First-principles data

Within r2SCAN+rVV10, Na2Cu2UTe4 (space group C2/m) is found to have a V/N of 27 A^3/atom.
V3Cr2Ga3 (space group Imm2) was studied in r2SCAN meta-GGA, where its V/N equals 14 A^3/atom.
KOCN (space group R3m) was studied in r2SCAN meta-GGA, where its V/N equals 20 A^3/atom.
Within r2SCAN meta-GGA, CeAg2TeO6 (space group R-3) is found to have a V/N of 13 A^3/atom.
Within r2SCAN meta-GGA, Ti4Ta2C3P3 (space group C2/c) is found to have a V/N of 13 A^3/atom.
Within r2SCAN meta-GGA, ZrRhPtCu (space group Pmmm) is found to have a V/N of 15 A^3/atom.
Sc7GaS5 (space group Cmcm) was studied in r2SCAN meta-GGA, where its V/N equals 19 A^3/atom.
Within r2SCAN+rVV10, Na2TlCeSe4 (space group P2/m) is found to have a V/N of 26 A^3/atom.
Within r2SCAN meta-GGA, Sr2MnNpS6 (space group P21/c) is found to have a V/N of 23 A^3/atom.
Within r2SCAN meta-GGA, BaTaVO6 (space group P3) is found to have a V/N of 15 A^3/atom.
ScNb2Al (space group P4/mmm) was studied in r2SCAN meta-GGA, where its V/N equals 18 A^3/atom.
Tb2AuAl6Si4 (space group R-3m) was studied in r2SCAN meta-GGA, where its V/N equals 20 A^3/atom. Experimentally, Tb2AuAl6Si4 (R-3m) has a volume of 19.61 Å³/atom (293 K, diffraction).
TlYSiS4 (space group P212121) was studied in r2SCAN+rVV10, where its V/N equals 24 A^3/atom.
Within r2SCAN meta-GGA, CeFeGe3 (space group I4mm) is found to have a V/N of 19 A^3/atom.
Within r2SCAN meta-GGA, Ru2ZnB2 (space group Cmmm) is found to have a V/N of 10 A^3/atom.
Within r2SCAN meta-GGA, RhF3 (space group Pnma) is found to have a V/N of 12 A^3/atom. Experiment gives RhF3 (R-3c) a volume of 11.64 Å³/atom (diffraction).